Simulation summary

PET-MAD-S 1.6 (machine-learned potential) run on PtBiSb [R3, rhombohedral], biaxially strained by -1.5% in the (0001) plane finished: volume = 24.0 Å³/atom
PBE run on PbSnSeTe [P4/mmm, tetragonal], biaxially strained by +3.6% in the (001) plane finished: volume = 33.8 Å³/atom
PBE run on hexagonal manganese antimonide, biaxially strained by +2% in the (0001) plane finished: volume = 20.9 Å³/atom [experimental value: unstrained MnSb (P63/mmc): volume = 21.42 Å³/atom (diffraction)]
r2SCAN run on Ni2Al [P-3m1] finished: volume = 11.2 Å³/atom